DFT results

compound, symmetry, experiment, method, atomic volume [Å³ per atom]
beta-lead dioxide, -, volume = 13.88 Å³/atom (diffraction), SG4, 14.2
ZrTiCo2Si2, Imma, -, OFR2, 13.9
InGaLu3N5, #44, -, PET-OMat-S+D3(BJ) (machine-learned potential), 12.5
CdHg2Cu2Te5, R3m, -, GGA-PBEsol, 29.8
SrAu, R-3m, SrAu (P21/m): volume = 29.10 Å³/atom (diffraction), PET-MAD-S 1.6 (machine-learned potential), 36.6
HgBa2Ge, #225, -, r²SCAN, 34.3
Pb2GeSi9, P3m1, -, rev-vdW-DF2, 23.5
GaAl2Cu3S6, #12, -, LDA+U, 18.0